Relaxed structures from a DFT study of Co on Ta's site in LiTaO3 (R3c)

They can include metastable forms and reference structures, such as a clean host or a free molecule. Learned potentials proposed many of the starting structures, and made any amorphous part.

A periodic cell (CoLi16O48Ta15, charge -1, net moment 5 μB), relaxed in DD-RSH-CAM with forces of up to 0.16 eV/Å left:
80
Lattice="5.1374 -8.8982 0 -5.1374 -8.8982 0 -5.1374 -2.9661 -9.201" pbc="T T T"
Li -7.699 -7.425 -9.181
Li 0.021 -11.848 -8.983
Ta -5.14 -14.81 -8.483
Ta -7.726 -10.387 -8.463
Ta -2.541 -10.432 -8.457
Ta -5.13 -5.92 -8.465
O -4.181 -19.505 -7.526
O -4.12 -16.126 -7.53
O -6.755 -15.064 -7.499
O -1.621 -15.07 -7.493
O -4.521 -13.31 -7.509
O -6.676 -11.674 -7.524
O -1.519 -11.67 -7.503
O -4.186 -10.617 -7.508
O -7.089 -8.853 -7.511
O -1.936 -8.868 -7.521
O -4.121 -7.249 -7.518
O -4.497 -4.443 -7.541
Li -5.084 -17.784 -7.118
Li -5.146 -8.916 -6.92
Li -2.591 -4.44 -6.919
Li -2.402 -13.299 -6.813
Ta -2.587 -16.313 -6.178
Co 0.067 -11.952 -6.237
Ta -5.134 -11.867 -6.181
Ta -2.577 -7.446 -6.196
O -3.613 -17.631 -5.229
O -3.217 -14.82 -5.196
O -6.143 -13.156 -5.215
O -1.061 -13.212 -5.211
O -3.529 -12.093 -5.198
O -5.757 -10.342 -5.216
O -3.603 -8.718 -5.224
O -0.956 -7.748 -5.217
O -6.104 -7.646 -5.199
O -3.167 -5.93 -5.21
O -3.52 -3.234 -5.218
O -0.718 -10.452 -5.122
Li 2.496 -10.436 -4.651
Li -5.128 -5.879 -4.667
Li -2.663 -10.406 -4.554
Li -5.109 -14.707 -4.492
Ta -2.481 -13.343 -3.929
Ta -5.159 -8.888 -3.883
Ta -2.609 -4.419 -3.932
Ta 0.03 -8.833 -3.837
O -1.63 -18.019 -2.902
O -1.56 -14.647 -2.878
O -4.185 -13.588 -2.923
O 0.94 -13.587 -2.909
O -1.94 -11.804 -2.923
O -4.12 -10.185 -2.925
O 1 -10.198 -2.925
O -1.6 -9.119 -2.888
O -4.528 -7.381 -2.91
O 0.653 -7.365 -2.896
O -1.534 -5.722 -2.943
O -1.965 -2.914 -2.922
Li -5.115 -11.898 -2.326
Li 0.014 -11.872 -2.301
Li -2.507 -7.37 -2.228
Li 2.574 -7.377 -2.199
Ta 0.002 -14.836 -1.585
Ta -2.576 -10.379 -1.583
Ta 2.582 -10.393 -1.588
Ta 0.006 -5.876 -1.578
O -1.011 -16.119 -0.601
O -0.604 -13.309 -0.609
O -3.583 -11.683 -0.626
O 1.546 -11.668 -0.622
O -0.955 -10.612 -0.597
O -3.17 -8.861 -0.615
O 1.963 -8.853 -0.62
O -1.025 -7.205 -0.648
O -3.513 -6.159 -0.607
O 1.617 -6.165 -0.605
O -0.634 -4.389 -0.616
O -0.959 -1.721 -0.598
Li -0.015 -8.836 -0.008
Li 2.572 -4.485 -0.011

A periodic cell (CoLi16O48Ta15, charge -2), relaxed in DD-RSH-CAM with forces of up to 0.10 eV/Å left:
80
Lattice="5.1374 -8.8982 0 -5.1374 -8.8982 0 -5.1374 -2.9661 -9.201" pbc="T T T"
Li 0.003 -11.862 -8.99
Ta -5.138 -14.832 -8.47
Ta -7.738 -10.393 -8.468
Ta -2.544 -10.407 -8.467
Ta -5.128 -5.899 -8.467
O -4.157 -19.58 -7.468
O -4.142 -16.128 -7.498
O -1.632 -15.079 -7.527
O -6.758 -15.04 -7.501
O -4.507 -13.313 -7.506
O -6.673 -11.671 -7.523
O -1.511 -11.607 -7.466
O -4.186 -10.611 -7.509
O -7.095 -8.859 -7.511
O -1.962 -8.836 -7.533
O -4.126 -7.22 -7.506
O -4.599 -4.405 -7.467
Li -5.137 -8.9 -6.919
Li -2.408 -13.296 -6.847
Li -0.03 -9.056 -6.847
Li -2.689 -4.347 -6.841
Co 0.002 -11.864 -6.265
Ta -2.57 -16.316 -6.188
Ta -5.132 -11.871 -6.187
Ta -2.567 -7.416 -6.186
O -3.548 -17.603 -5.198
O -3.171 -14.791 -5.224
O -6.148 -13.148 -5.221
O -1.042 -13.089 -5.209
O -3.529 -12.067 -5.195
O -5.755 -10.336 -5.22
O -0.536 -10.347 -5.207
O -3.573 -8.717 -5.216
O -0.949 -7.653 -5.22
O -6.074 -7.636 -5.214
O -3.189 -5.916 -5.203
O -3.553 -3.256 -5.206
Li 0 -14.748 -4.678
Li -2.493 -10.419 -4.668
Li 2.503 -10.427 -4.677
Li 0.002 -5.933 -4.511
Ta -2.471 -13.33 -3.952
Ta -0.03 -8.993 -3.95
Ta -5.139 -8.9 -3.878
Ta -2.634 -4.376 -3.949
O -1.617 -18.003 -2.9
O -1.532 -14.647 -2.917
O -4.158 -13.594 -2.933
O 0.946 -13.578 -2.884
O -1.957 -11.821 -2.884
O -4.146 -10.195 -2.897
O 1.017 -10.189 -2.881
O -1.642 -9.143 -2.919
O -4.505 -7.387 -2.903
O 0.585 -7.391 -2.935
O -1.556 -5.705 -2.933
O -1.954 -2.899 -2.922
Li 0 -11.868 -2.313
Li -2.516 -7.376 -2.295
Li 2.509 -7.392 -2.29
Li 0.011 -3.031 -2.294
Ta -0.003 -14.837 -1.588
Ta -2.565 -10.377 -1.589
Ta 2.575 -10.389 -1.586
Ta 0.002 -5.934 -1.646
O -1.002 -16.121 -0.6
O -0.611 -13.307 -0.61
O -3.567 -11.657 -0.584
O 1.567 -11.675 -0.605
O -0.943 -10.603 -0.603
O -3.18 -8.861 -0.603
O 1.971 -8.872 -0.589
O -1.034 -7.207 -0.629
O -3.531 -6.16 -0.582
O 1.623 -6.192 -0.628
O -0.582 -4.395 -0.632
O -0.946 -1.708 -0.598
Li -0.013 -8.85 -0.005
Li -2.509 -4.46 -0.005
Li 2.539 -4.493 -0.005

A periodic cell (CoLi16O48Ta15, charge -2, net moment 4 μB), relaxed in DD-RSH-CAM with forces of up to 0.14 eV/Å left:
80
Lattice="5.1374 -8.8982 0 -5.1374 -8.8982 0 -5.1374 -2.9661 -9.201" pbc="T T T"
Li 0.014 -11.87 -8.994
Ta -5.138 -14.833 -8.472
Ta -7.727 -10.375 -8.475
Ta -2.547 -10.408 -8.462
Ta -5.12 -5.917 -8.473
O -4.168 -19.499 -7.531
O -4.133 -16.125 -7.504
O -6.76 -15.053 -7.509
O -1.625 -15.073 -7.52
O -4.517 -13.308 -7.51
O -6.679 -11.662 -7.514
O -1.521 -11.647 -7.495
O -4.186 -10.611 -7.507
O -7.08 -8.846 -7.517
O -1.958 -8.847 -7.52
O -4.122 -7.24 -7.513
O -4.528 -4.431 -7.536
Li -5.135 -8.903 -6.907
Li -2.41 -13.313 -6.832
Li -0.035 -9.037 -6.832
Li -2.672 -4.35 -6.847
Ta -2.575 -16.314 -6.183
Ta -5.132 -11.876 -6.183
Co 0.025 -11.864 -6.207
Ta -2.565 -7.412 -6.181
O -3.555 -17.61 -5.204
O -3.192 -14.8 -5.216
O -6.147 -13.153 -5.216
O -1.062 -13.177 -5.193
O -3.523 -12.07 -5.2
O -5.749 -10.335 -5.218
O -0.609 -10.283 -5.194
O -3.574 -8.709 -5.209
O -6.078 -7.64 -5.21
O -0.951 -7.62 -5.207
O -3.201 -5.901 -5.216
O -3.519 -3.224 -5.219
Li -0.011 -14.773 -4.671
Li -2.511 -10.407 -4.655
Li 2.518 -10.418 -4.673
Li 0.002 -5.929 -4.504
Ta -2.486 -13.337 -3.931
Ta -0.033 -8.974 -3.931
Ta -5.14 -8.9 -3.879
Ta -2.62 -4.405 -3.923
O -1.62 -18.011 -2.902
O -1.553 -14.65 -2.888
O -4.184 -13.589 -2.939
O 0.933 -13.57 -2.902
O -1.95 -11.815 -2.897
O -4.139 -10.191 -2.901
O 1.014 -10.194 -2.894
O -1.637 -9.121 -2.892
O -4.513 -7.38 -2.908
O 0.599 -7.374 -2.938
O -1.564 -5.719 -2.939
O -1.955 -2.914 -2.917
Li -0.003 -11.865 -2.3
Li -2.523 -7.38 -2.289
Li 2.509 -7.399 -2.286
Li 0.01 -3.03 -2.295
Ta -0.001 -14.842 -1.582
Ta -2.57 -10.379 -1.583
Ta 2.575 -10.385 -1.583
Ta 0.012 -5.936 -1.638
O -0.995 -16.122 -0.595
O -0.605 -13.307 -0.61
O -3.57 -11.685 -0.617
O 1.562 -11.672 -0.607
O -0.945 -10.61 -0.602
O -3.176 -8.863 -0.606
O 1.962 -8.862 -0.605
O -1.019 -7.216 -0.64
O 1.632 -6.187 -0.625
O -3.504 -6.147 -0.62
O -0.596 -4.402 -0.644
O -0.95 -1.713 -0.606
Li -0.016 -8.858 -0.002
Li -2.511 -4.451 0
Li 2.549 -4.496 -0.001

A periodic cell (CoLi16O48Ta15, charge -3, net moment 3 μB), relaxed in DD-RSH-CAM with forces of up to 0.14 eV/Å left:
80
Lattice="5.1374 -8.8982 0 -5.1374 -8.8982 0 -5.1374 -2.9661 -9.201" pbc="T T T"
Li 0.004 -11.869 -8.927
Ta -5.139 -14.832 -8.472
Ta -7.726 -10.372 -8.473
Ta -2.567 -10.405 -8.472
Ta -5.115 -5.92 -8.472
O -4.173 -19.447 -7.581
O -1.615 -11.687 -7.582
O -4.476 -4.457 -7.583
O -4.129 -16.124 -7.509
O -6.76 -15.052 -7.511
O -1.624 -15.075 -7.51
O -4.515 -13.306 -7.516
O -6.679 -11.664 -7.508
O -4.216 -10.597 -7.515
O -7.067 -8.839 -7.52
O -1.963 -8.846 -7.516
O -4.121 -7.255 -7.515
Li -5.137 -8.899 -6.921
Li -2.381 -13.31 -6.828
Li -0.053 -9.077 -6.823
Li -2.693 -4.316 -6.822
Ta -2.586 -16.311 -6.178
Ta -5.129 -11.887 -6.181
Co 0.002 -11.865 -6.179
Ta -2.555 -7.402 -6.177
O -3.556 -17.621 -5.21
O -3.224 -14.822 -5.205
O -1.093 -13.268 -5.181
O -6.097 -13.177 -5.202
O -3.51 -12.066 -5.206
O -5.744 -10.34 -5.211
O -0.665 -10.217 -5.176
O -3.575 -8.706 -5.206
O -6.081 -7.643 -5.205
O -0.949 -7.594 -5.2
O -3.201 -5.902 -5.214
O -3.376 -3.212 -5.177
Li -0.002 -14.78 -4.674
Li -2.521 -10.399 -4.663
Li -2.604 -1.514 -4.67
Li 0.002 -5.932 -4.486
Ta -2.482 -13.345 -3.929
Ta -0.038 -8.975 -3.927
Ta -5.14 -8.899 -3.884
Ta -2.612 -4.374 -3.927
O -1.62 -18.015 -2.907
O -1.566 -14.656 -2.861
O -4.2 -13.581 -2.943
O 0.932 -13.567 -2.902
O -1.941 -11.813 -2.904
O -4.134 -10.19 -2.905
O 1.016 -10.208 -2.9
O -1.635 -9.108 -2.862
O -4.513 -7.379 -2.912
O 0.618 -7.368 -2.943
O -1.549 -5.748 -2.943
O -1.926 -2.924 -2.865
Li 0.001 -11.866 -2.311
Li -2.511 -7.367 -2.273
Li 2.501 -7.39 -2.268
Li 0.02 -3.034 -2.27
Ta 0.002 -5.934 -1.658
Ta 0.001 -14.845 -1.583
Ta -2.574 -10.377 -1.58
Ta 2.578 -10.379 -1.58
O -1 -16.11 -0.602
O -0.6 -13.303 -0.609
O -3.575 -11.706 -0.644
O 1.559 -11.668 -0.603
O -0.946 -10.614 -0.602
O -3.177 -8.871 -0.602
O 1.931 -8.843 -0.646
O -1.017 -7.226 -0.648
O 1.629 -6.168 -0.645
O -3.485 -6.141 -0.642
O -0.608 -4.404 -0.647
O -0.956 -1.711 -0.598
Li -0.025 -8.85 -0.016
Li 2.546 -4.5 -0.011
Li -2.508 -4.449 -0.01

A periodic cell (CoLi16O48Ta15, charge -2, net moment 2 μB), relaxed in DD-RSH-CAM:
80
Lattice="5.1374 -8.8982 0 -5.1374 -8.8982 0 -5.1374 -2.9661 -9.201" pbc="T T T"
Li -0.017 -11.891 -8.986
Ta -5.14 -14.832 -8.469
Ta -7.745 -10.402 -8.457
Ta -2.556 -10.405 -8.467
Ta -5.117 -5.928 -8.478
O -4.182 -19.571 -7.455
O -4.135 -16.125 -7.498
O -6.764 -15.053 -7.51
O -1.626 -15.089 -7.528
O -4.514 -13.308 -7.51
O -6.679 -11.671 -7.512
O -1.551 -11.656 -7.523
O -4.203 -10.61 -7.514
O -7.101 -8.865 -7.507
O -1.958 -8.847 -7.522
O -4.119 -7.253 -7.517
O -4.521 -4.451 -7.547
Li -2.41 -13.313 -6.865
Li -5.138 -8.906 -6.912
Li -0.043 -9.043 -6.819
Li -2.681 -4.358 -6.836
Ta -2.571 -16.315 -6.184
Ta -5.13 -11.876 -6.18
Co 0.001 -11.866 -6.219
Ta -2.561 -7.412 -6.18
O -3.557 -17.595 -5.194
O -3.152 -14.774 -5.228
O -6.126 -13.159 -5.209
O -1.013 -13.1 -5.228
O -3.512 -12.061 -5.203
O -5.749 -10.335 -5.218
O -0.617 -10.266 -5.186
O -3.576 -8.71 -5.209
O -6.071 -7.638 -5.214
O -0.948 -7.617 -5.208
O -3.195 -5.904 -5.213
O -3.486 -3.235 -5.2
Li 0.005 -14.754 -4.687
Li -2.514 -10.39 -4.656
Li 2.517 -10.418 -4.67
Li 0.014 -5.93 -4.51
Ta -2.495 -13.317 -3.931
Ta -0.039 -8.977 -3.929
Ta -5.14 -8.896 -3.877
Ta -2.618 -4.384 -3.932
O -1.621 -18.008 -2.904
O -1.531 -14.633 -2.923
O -4.155 -13.58 -2.943
O 0.95 -13.576 -2.885
O -1.939 -11.804 -2.902
O -4.136 -10.19 -2.902
O 1.014 -10.193 -2.89
O -1.643 -9.113 -2.878
O -4.507 -7.381 -2.903
O 0.602 -7.367 -2.938
O -1.547 -5.722 -2.934
O -1.945 -2.907 -2.908
Li 0.008 -11.865 -2.304
Li -2.525 -7.376 -2.287
Li 2.513 -7.39 -2.292
Li 0.012 -3.024 -2.293
Ta -0.003 -14.842 -1.584
Ta -2.571 -10.376 -1.579
Ta 2.576 -10.384 -1.582
Ta -0.003 -5.951 -1.638
O -0.599 -4.408 -0.655
O -1.012 -16.118 -0.609
O -0.608 -13.304 -0.615
O -3.571 -11.694 -0.63
O 1.556 -11.673 -0.608
O -0.947 -10.607 -0.599
O -3.191 -8.868 -0.588
O 1.954 -8.858 -0.613
O -1.039 -7.215 -0.618
O -3.528 -6.166 -0.581
O 1.627 -6.182 -0.635
O -0.951 -1.718 -0.605
Li -0.016 -8.859 -0.003
Li -2.517 -4.457 -0.006
Li 2.549 -4.496 -0.007

A periodic cell (CoLi16O48Ta15, charge -2, net moment 4 μB), relaxed in DD-RSH-CAM with forces of up to 0.15 eV/Å left:
80
Lattice="5.1374 -8.8982 0 -5.1374 -8.8982 0 -5.1374 -2.9661 -9.201" pbc="T T T"
Li -0.014 -11.878 -8.956
Ta -5.14 -14.833 -8.475
Ta -7.748 -10.394 -8.455
Ta -2.562 -10.4 -8.469
Ta -5.118 -5.918 -8.471
O -4.19 -19.543 -7.501
O -4.129 -16.12 -7.505
O -6.762 -15.053 -7.511
O -1.623 -15.077 -7.522
O -4.516 -13.302 -7.519
O -6.686 -11.67 -7.507
O -1.569 -11.659 -7.534
O -4.21 -10.604 -7.519
O -7.095 -8.855 -7.516
O -1.961 -8.845 -7.524
O -4.119 -7.243 -7.516
O -4.521 -4.433 -7.53
Li -2.442 -13.307 -6.859
Li -5.138 -8.9 -6.919
Li -0.041 -9.053 -6.828
Li -2.677 -4.357 -6.83
Ta -2.573 -16.313 -6.184
Ta -5.13 -11.879 -6.185
Co -0.019 -11.902 -6.182
Ta -2.56 -7.411 -6.18
O -3.557 -17.602 -5.202
O -3.169 -14.785 -5.224
O -6.118 -13.163 -5.209
O -1.03 -13.138 -5.217
O -3.506 -12.068 -5.215
O -5.745 -10.337 -5.217
O -0.597 -10.285 -5.192
O -3.574 -8.712 -5.211
O -6.073 -7.641 -5.217
O -0.946 -7.627 -5.211
O -3.189 -5.902 -5.213
O -3.461 -3.223 -5.187
Li -0.001 -14.775 -4.655
Li -2.507 -10.395 -4.67
Li 2.525 -10.416 -4.659
Li 0 -5.944 -4.509
Ta -2.517 -13.328 -3.914
Ta -0.03 -8.974 -3.926
Ta -5.139 -8.9 -3.883
Ta -2.612 -4.379 -3.927
O -1.619 -18.013 -2.909
O -1.539 -14.635 -2.914
O -4.166 -13.576 -2.939
O 0.946 -13.574 -2.893
O -1.942 -11.808 -2.909
O -4.133 -10.187 -2.902
O 1.02 -10.194 -2.892
O -1.636 -9.117 -2.889
O -4.514 -7.375 -2.915
O 0.605 -7.368 -2.943
O -1.544 -5.726 -2.936
O -1.935 -2.911 -2.894
Li 0.005 -11.865 -2.303
Li -2.527 -7.375 -2.29
Li 2.511 -7.392 -2.28
Li 0.009 -3.018 -2.265
Ta 0.001 -14.844 -1.585
Ta -2.57 -10.373 -1.583
Ta 2.58 -10.382 -1.579
Ta -0.011 -5.954 -1.629
O -1.01 -16.112 -0.609
O -0.603 -13.302 -0.617
O -3.573 -11.684 -0.625
O 1.561 -11.671 -0.607
O -0.944 -10.611 -0.608
O -3.178 -8.863 -0.599
O 1.952 -8.851 -0.625
O -1.026 -7.221 -0.626
O -3.512 -6.163 -0.605
O 1.628 -6.175 -0.642
O -0.594 -4.403 -0.645
O -0.946 -1.712 -0.6
Li -0.013 -8.866 -0.005
Li -2.516 -4.454 -0.011
Li 2.547 -4.492 -0.008

A periodic cell (CoLi16O48Ta15, net moment 4 μB), relaxed in DD-RSH-CAM with forces of up to 0.10 eV/Å left:
80
Lattice="5.1374 -8.8982 0 -5.1374 -8.8982 0 -5.1374 -2.9661 -9.201" pbc="T T T"
Li -5.142 -11.884 -9.194
Li -7.661 -7.407 -9.199
Li -2.575 -7.421 -9.175
Li 0.011 -11.878 -9.056
Ta -5.14 -14.849 -8.49
Ta -7.745 -10.373 -8.467
Ta -2.562 -10.405 -8.466
Ta -5.119 -5.88 -8.451
O -4.218 -19.453 -7.58
O -4.116 -16.099 -7.497
O -6.767 -15.075 -7.533
O -1.62 -15.026 -7.515
O -4.565 -13.295 -7.527
O -6.741 -11.667 -7.472
O -1.607 -11.699 -7.532
O -4.214 -10.618 -7.514
O -1.971 -8.858 -7.511
O -7.084 -8.829 -7.526
O -4.121 -7.2 -7.496
O -4.54 -4.359 -7.503
Li -2.642 -13.334 -6.994
Li -2.61 -4.504 -6.981
Li -5.126 -8.885 -6.904
Li -0.011 -8.943 -6.854
Co -0.044 -11.746 -6.324
Ta -2.533 -16.318 -6.196
Ta -5.154 -11.855 -6.194
Ta -2.564 -7.422 -6.184
O -3.554 -17.558 -5.199
O -3.094 -14.733 -5.24
O -6.196 -13.13 -5.202
O -3.521 -12.121 -5.222
O -5.737 -10.328 -5.217
O -0.567 -10.342 -5.229
O -3.566 -8.71 -5.208
O -6.054 -7.643 -5.221
O -0.938 -7.647 -5.224
O -3.153 -5.866 -5.227
O -3.474 -3.06 -5.172
O -0.885 -13.173 -5.142
Li -2.509 -10.421 -4.639
Li -5.067 -5.98 -4.573
Li 0.015 -6.008 -4.565
Li -2.529 -19.194 -4.526
Ta -0.01 -8.953 -3.917
Ta -5.122 -8.91 -3.882
Ta -2.651 -13.362 -3.834
Ta -2.522 -4.509 -3.829
O 0.922 -13.553 -2.972
O -1.62 -18.043 -2.931
O -1.586 -14.629 -2.893
O -4.244 -13.575 -2.91
O -1.951 -11.834 -2.938
O -4.124 -10.193 -2.905
O 1.037 -10.205 -2.924
O -1.625 -9.145 -2.921
O -4.527 -7.358 -2.934
O 0.591 -7.377 -2.931
O -1.574 -5.787 -2.876
O -1.95 -2.958 -2.88
Li 0 -11.863 -2.282
Li -2.573 -7.462 -2.257
Li 2.538 -7.442 -2.298
Li -0.018 -2.97 -2.198
Ta -0.01 -14.842 -1.587
Ta -2.563 -10.38 -1.588
Ta 2.573 -10.389 -1.579
Ta 0.003 -5.979 -1.53
O -1.013 -16.109 -0.616
O -0.598 -13.302 -0.627
O -3.575 -11.663 -0.605
O 1.562 -11.671 -0.605
O -0.939 -10.622 -0.628
O -3.158 -8.854 -0.623
O 1.962 -8.857 -0.628
O -0.999 -7.256 -0.593
O -3.502 -6.154 -0.644
O 1.633 -6.162 -0.615
O -0.588 -4.423 -0.603
O -0.935 -1.72 -0.618

A periodic cell (CoLi16O48Ta15, charge -1, net moment 3 μB), relaxed in DD-RSH-CAM with forces of up to 0.18 eV/Å left:
80
Lattice="5.1374 -8.8982 0 -5.1374 -8.8982 0 -5.1374 -2.9661 -9.201" pbc="T T T"
Li -7.646 -7.427 -9.194
Li -2.565 -7.42 -9.187
Li 0.005 -11.895 -9.018
Ta -5.123 -14.84 -8.481
Ta -7.766 -10.391 -8.455
Ta -2.56 -10.405 -8.467
Ta -5.125 -5.915 -8.469
O -4.218 -19.544 -7.513
O -4.132 -16.123 -7.504
O -6.768 -15.071 -7.536
O -1.63 -15.077 -7.533
O -4.548 -13.304 -7.509
O -6.728 -11.68 -7.494
O -1.595 -11.685 -7.545
O -4.216 -10.607 -7.526
O -7.106 -8.859 -7.512
O -1.966 -8.862 -7.501
O -4.119 -7.228 -7.504
O -4.521 -4.425 -7.528
Li -2.61 -4.508 -7
Li -2.486 -13.343 -6.856
Li -5.145 -8.887 -6.908
Li -0.027 -9.026 -6.822
Co -0.105 -11.875 -6.259
Ta -2.564 -16.314 -6.186
Ta -5.146 -11.851 -6.196
Ta -2.555 -7.407 -6.182
O -3.563 -17.583 -5.195
O -3.164 -14.775 -5.24
O -6.211 -13.111 -5.214
O -1.034 -13.109 -5.226
O -3.549 -12.082 -5.204
O -5.745 -10.314 -5.23
O -0.619 -10.272 -5.207
O -3.571 -8.691 -5.202
O -6.071 -7.631 -5.215
O -0.948 -7.605 -5.2
O -3.174 -5.842 -5.244
O -3.5 -3.048 -5.135
Li 0.005 -14.738 -4.691
Li -2.521 -10.393 -4.642
Li -2.531 -19.185 -4.55
Li 0.08 -5.977 -4.514
Ta -2.52 -13.331 -3.923
Ta -0.034 -8.98 -3.932
Ta -5.119 -8.89 -3.881
Ta -2.524 -4.499 -3.828
O -4.183 -13.607 -2.952
O -1.625 -18.039 -2.937
O -1.541 -14.633 -2.922
O 0.947 -13.556 -2.937
O -1.96 -11.812 -2.91
O -4.129 -10.184 -2.908
O 1.029 -10.212 -2.917
O -1.631 -9.122 -2.889
O -4.51 -7.373 -2.905
O 0.603 -7.379 -2.918
O -1.567 -5.786 -2.896
O -1.934 -2.958 -2.875
Li -0.002 -11.867 -2.285
Li 2.534 -7.423 -2.326
Li 0.031 -3.025 -2.252
Li -2.542 -7.449 -2.219
Ta -0.01 -14.843 -1.589
Ta -2.565 -10.38 -1.584
Ta 2.581 -10.383 -1.579
Ta 0.046 -5.976 -1.579
O -1.008 -16.105 -0.607
O -0.597 -13.295 -0.632
O -3.574 -11.677 -0.617
O 1.564 -11.667 -0.601
O -0.942 -10.613 -0.612
O -3.174 -8.852 -0.614
O 1.957 -8.851 -0.636
O -1.008 -7.221 -0.595
O -3.515 -6.159 -0.614
O 1.659 -6.157 -0.616
O -0.579 -4.413 -0.642
O -0.943 -1.711 -0.61
Li -0.022 -8.885 -0.01

A periodic cell (CoLi16O48Ta15, charge -1, net moment 5 μB), relaxed in DD-RSH-CAM with forces of up to 0.13 eV/Å left:
80
Lattice="5.1374 -8.8982 0 -5.1374 -8.8982 0 -5.1374 -2.9661 -9.201" pbc="T T T"
Li -5.147 -11.842 -9.197
Li -2.578 -7.437 -9.199
Li 0.004 -11.87 -8.95
Ta -5.138 -14.832 -8.478
Ta -7.752 -10.39 -8.455
Ta -2.538 -10.419 -8.455
Ta -5.12 -5.889 -8.455
O -4.183 -19.528 -7.505
O -4.128 -16.121 -7.51
O -6.76 -15.054 -7.515
O -1.623 -15.063 -7.518
O -4.518 -13.307 -7.518
O -6.688 -11.669 -7.514
O -1.539 -11.654 -7.504
O -4.193 -10.611 -7.516
O -7.088 -8.852 -7.519
O -1.957 -8.853 -7.522
O -4.123 -7.226 -7.514
O -4.544 -4.404 -7.506
Li -2.464 -13.305 -6.861
Li -0.01 -9.01 -6.862
Li -5.134 -8.9 -6.912
Li -2.659 -4.384 -6.867
Ta -2.566 -16.315 -6.195
Ta -5.138 -11.868 -6.195
Ta -2.566 -7.421 -6.195
Co 0.001 -11.868 -6.074
O -3.571 -17.603 -5.217
O -3.156 -14.783 -5.224
O -6.159 -13.142 -5.219
O -0.993 -13.115 -5.229
O -3.516 -12.088 -5.215
O -0.581 -10.376 -5.228
O -5.748 -10.337 -5.221
O -3.577 -8.71 -5.218
O -0.948 -7.664 -5.219
O -6.078 -7.642 -5.216
O -3.178 -5.898 -5.221
O -3.555 -3.203 -5.227
Li -2.538 -10.405 -4.638
Li 2.541 -10.397 -4.643
Li -5.128 -5.897 -4.644
Li 0.002 -5.937 -4.546
Ta -2.553 -13.336 -3.899
Ta -5.138 -8.9 -3.884
Ta 0.002 -8.922 -3.9
Ta -2.588 -4.442 -3.9
O -1.622 -18.02 -2.915
O -1.548 -14.632 -2.92
O -4.179 -13.579 -2.937
O 0.945 -13.578 -2.911
O -1.953 -11.819 -2.913
O -4.127 -10.189 -2.913
O 1.016 -10.19 -2.907
O -1.623 -9.136 -2.922
O -4.518 -7.375 -2.918
O 0.607 -7.383 -2.94
O -1.558 -5.729 -2.936
O -1.961 -2.919 -2.926
Li 0.003 -11.865 -2.299
Li -2.542 -7.405 -2.277
Li 2.546 -7.4 -2.278
Li 0 -2.991 -2.268
Ta -0.001 -14.843 -1.582
Ta -2.573 -10.376 -1.581
Ta 2.58 -10.383 -1.581
Ta 0.002 -5.934 -1.571
O -1.013 -16.113 -0.611
O -0.604 -13.305 -0.621
O -3.578 -11.673 -0.616
O 1.56 -11.67 -0.616
O -0.945 -10.612 -0.614
O -3.169 -8.858 -0.612
O 1.961 -8.857 -0.619
O -1.013 -7.224 -0.632
O -3.512 -6.161 -0.614
O 1.626 -6.166 -0.631
O -0.607 -4.406 -0.634
O -0.945 -1.719 -0.61
Li -2.537 -4.449 0.001

A periodic cell (CoLi16O48Ta15, charge +1, net moment 5 μB), relaxed in DD-RSH-CAM with forces of up to 0.10 eV/Å left:
80
Lattice="5.1374 -8.8982 0 -5.1374 -8.8982 0 -5.1374 -2.9661 -9.201" pbc="T T T"
Li -7.689 -16.309 -9.179
Li -2.569 -16.305 -9.186
Li -5.141 -11.879 -9.186
Li -5.105 -2.968 -9.145
Ta -5.138 -14.831 -8.498
Ta -7.745 -10.38 -8.462
Ta -2.562 -10.408 -8.463
Ta -5.109 -5.9 -8.46
O -4.227 -19.464 -7.555
O -4.459 -4.399 -7.558
O -4.088 -16.086 -7.519
O -6.748 -15.103 -7.522
O -1.591 -15.017 -7.477
O -4.567 -13.29 -7.524
O -6.742 -11.668 -7.48
O -1.581 -11.719 -7.506
O -4.201 -10.624 -7.506
O -1.929 -8.895 -7.488
O -7.095 -8.837 -7.513
O -4.1 -7.225 -7.507
Li -5.069 -17.732 -7.009
Li -7.682 -13.432 -6.985
Li -2.667 -13.35 -6.969
Li -5.133 -8.896 -6.889
Co -0.041 -11.86 -6.436
Ta -2.534 -16.316 -6.193
Ta -5.161 -11.845 -6.187
Ta -2.572 -7.447 -6.188
O -3.595 -17.567 -5.216
O -3.117 -14.741 -5.225
O -0.898 -13.187 -5.174
O -6.219 -13.129 -5.218
O -3.547 -12.129 -5.207
O -0.7 -10.426 -5.179
O -5.754 -10.323 -5.217
O -3.585 -8.717 -5.213
O -0.927 -7.711 -5.217
O -6.063 -7.639 -5.21
O -3.135 -5.894 -5.219
O -3.567 -3.088 -5.194
Li -5.132 -14.834 -4.625
Li -2.649 -10.412 -4.555
Li -5.056 -5.972 -4.563
Li -2.557 -19.207 -4.531
Ta -5.139 -8.898 -3.879
Ta -2.653 -13.364 -3.829
Ta 0.038 -8.819 -3.828
Ta -2.523 -4.52 -3.83
O 0.927 -13.567 -2.965
O -1.929 -11.813 -2.98
O 1.016 -10.203 -2.957
O -1.629 -18.041 -2.927
O -1.59 -14.624 -2.881
O -4.237 -13.562 -2.882
O -4.106 -10.185 -2.925
O -1.592 -9.114 -2.9
O -4.534 -7.36 -2.925
O 0.653 -7.342 -2.885
O -1.551 -5.782 -2.878
O -1.96 -2.948 -2.909
Li 0.004 -11.867 -2.284
Li 2.607 -7.424 -2.251
Li -2.588 -7.446 -2.233
Li -0.012 -2.937 -2.244
Ta -0.008 -14.837 -1.582
Ta -2.557 -10.379 -1.593
Ta 2.577 -10.396 -1.583
Ta 0 -5.932 -1.486
O -1.015 -16.118 -0.612
O -0.599 -13.302 -0.622
O -3.57 -11.675 -0.633
O 1.557 -11.67 -0.619
O -0.938 -10.62 -0.624
O 1.969 -8.86 -0.621
O -3.152 -8.85 -0.634
O -0.999 -7.235 -0.581
O -3.51 -6.158 -0.63
O 1.631 -6.152 -0.571
O -0.622 -4.413 -0.582
O -0.939 -1.731 -0.627
